DFT results

## Ca1 La2 N1 Sn1 (P4/mmm)
HSE06 results
E_form: -1.06 eV per atom

## MoNi4 (R-3m)
r2SCAN results
cell volume per atom: 11.7 Å^3/atom
experiment: MoNi4 (I4/m): volume = 11.66 Å³/atom (diffraction)

## ordered Zn0.5Mg0.5Se0.25Te0.75 (R3m), +1% [11-20] uniaxial strain
PBEsol results
strain energy per atom: 0.451 meV atom⁻¹
applied uniaxial stress (σ > 0 for tension): 0.499 GPa

## Br1 Cl1 I2 K2 Mg1 (Immm)
PBE0-1/3 results
Γ-point frequency of the computational cell's topmost phonon branch: 260.2 cm⁻¹

## Mg2Zn3Te5 (R3m)
revM06 results
calculated smallest valence-to-conduction band gap at the same k-point: 3.878 eV

## TiAg3Se4 (P-43m)
mBEEF results
cell volume per atom: 30.3 Å^3/atom

## NbS2 (R-3m), -1% biaxial strain in the (0001) plane
rVV10 results
remark: without LO-TO splitting
highest optical phonon frequency at Γ: 384 cm⁻¹
experiment: unstrained NbS2 (3-layer polytype, R3m): highest zone-centre phonon = 450 cm⁻¹ (Raman spectroscopy)

## ordered Cd0.75Zn0.25S0.75Se0.25 (R3m)
LDA results
electron effective mass m*: 0.10 m_e